First-principles data

[PET-MAD-S 1.6+D3(BJ) (machine-learned potential)] ordered W0.5Mo0.5O2 [P-6m2, hexagonal], under uniaxial strain of +1% in the [1-100] direction, other dimensions fixed: total energy per atom referenced to zero strain = 1.843 meV per atom, applied uniaxial stress (σ > 0 for tension) = 4.838 GPa
[DFT (LDA)] VWGe2Si2 [P4/mmm], +2% biaxial strain in the (001) plane, other dimensions held: N(E) within ~0.2 eV of EF = 0.367 states/eV per atom
[GW (G0W0@PBE)] aluminum nitride (AlN) [P6_3/mmc, hexagonal]: calculated band gap = 3.3 eV; vs lab value: AlN (wurtzite, P63mc): band gap = 6.2 eV (298 K)
[PBE+U] calcium rhenium cobalt oxide (Ca3Re2CoO9) [Cmcm, orthorhombic]: cell volume per atom = 12 Å3/atom
[PET-MAD-S 1.6+D3(BJ) (machine-learned potential)] strontium lead chloride (SrPbCl4) [P4/nmm, tetragonal]: cell volume per atom = 27 Å3/atom
[DFT-PBEsol] barium hafnium titanium oxide (Ba3HfTi2O9) [Cm, monoclinic], (001)-plane biaxial strain: -0.75%: distance from Ba to its farthest first-shell neighbor = 2.900 angstrom, ε⊥ (normal to the (001) plane) = 0.360 %
[DFT (LDA)] iridarsenite (iridium diarsenide): electron band mass = 0.40 mₑ
[DFT-PBEsol] MnPb4S2Te3 [C2/m, monoclinic], biaxially strained by +3% in the (001) plane, cell otherwise fixed: maximum atom-resolved spin moment = 4.227 Bohr magnetons, total energy per atom referenced to zero strain = 13.23 meV per atom, mean biaxial stress (tension positive) = 2.371 GPa
[mBJ] ordered Hf0.5Ti0.5O2 [I-4m2, tetragonal], (001)-plane biaxial strain: -2.4%: calculated minimum direct band gap = 3.735 eV
[SevenNet-l3i5 (machine-learned potential)] L21 AlFe2Mn (remark: not the ground state): Hill shear modulus = 64.18 GPa, Young's modulus E in the Hill approximation = 172.5 GPa, c11 = 217.3 GPa, c12 = 167.9 GPa, c44 = 119.0 GPa, VRH Poisson's ratio = 0.344
[DFT-PBEsol] ordered Mg0.375Zn0.625S [Pm, monoclinic]: hole conductivity effective mass (directional harmonic mean) = 0.511 mₑ
[PET-OMAD-S (machine-learned potential)] ordered Ge1.5Si1.5N4 [R-3m, rhombohedral], uniaxial strain ε = +2.4% along [0001]: cell volume per atom = 9 Å3/atom
[DFT (LDA)] vanadium silicide (VSi) [Fm-3m, cubic]: cell volume per atom = 14 Å3/atom
[DFT-PBE] tungsten titanium oxide (WTiO4) [P2_1/c, monoclinic], uniaxial strain ε = +2% along [100]: cell parameter a = 5.720 angstrom, lattice parameter b = 4.743 angstrom, lattice constant c = 5.662 angstrom, volumetric mass density = 7.304 g/cc, nearest-neighbor distance averaged over all atoms = 1.994 angstrom, shortest Ti–neighbor distance in the first coordination shell = 2.020 angstrom
[DFT-PBEsol] cristobalite-type boron arsenate: volumetric mass density = 3.570 g/cc, nearest-neighbor distance averaged over all atoms = 1.513 angstrom, cell parameter a = 4.523 angstrom, lattice constant c = 6.809 angstrom, average B-site bond length (4 nearest neighbors) = 1.473 angstrom; vs lab value: density = 3.64 g/cm³ (tetragonal, 298 K), a = 4.466, c = 6.814 Å (diffraction)
[PET-MAD-S 1.6+D3(BJ) (machine-learned potential)] zincblende gallium nitride [F-43m, cubic]: relative energy vs. the wurtzite polymorph = 2.85 meV per atom
[r²SCAN+rVV10] hafnium zirconium tantalum selenide (HfZr2TaSe8) [R3m, rhombohedral], under an applied pressure of 4 GPa: N(E) within ~0.4 eV of EF = 0.363 states/eV per atom
[DFT-PBEsol] GeBi2Se2Te2, atomically thin sheet (remark: doubtful: the gap is so narrow that the bands may be crossed or inverted): calculated band gap = 0.0 eV
[DFT-PBEsol] ScTe [P63/mmc]: N(E) within ~0.2 eV of EF = 0.517 states/eV per atom
[DFT-r2SCAN] niobium monohydride (NbH) [I4/mmm, tetragonal], biaxially strained by +1.5% in the (001) plane, cell otherwise fixed (remark: without LO-TO splitting): top zone-centre optical mode = 1707 1/cm
[PET-MAD-S 1.6+D3(BJ) (machine-learned potential)] wurtzite mercury telluride, (11-20)-plane biaxial strain: -1.5%: cell volume per atom = 34 Å3/atom; vs lab value: unstrained HgTe (F-43m): volume = 33.70 Å³/atom (diffraction)
[rev-vdW-DF2] ordered GeS0.25Se0.75 [Pm, monoclinic]: shortest Ge–neighbor distance in the first coordination shell = 2.436 angstrom, distance from Ge to its farthest first-shell neighbor = 2.603 angstrom
[EAM (force field)] FeSi-type AlPt: cell volume per atom = 15 Å3/atom
[revPBE] ZrTe [P-6m2], +1.5% biaxial strain in the (0001) plane, other dimensions held: mean magnitude of the group velocity on the Fermi surface = 2.868 10⁵ m/s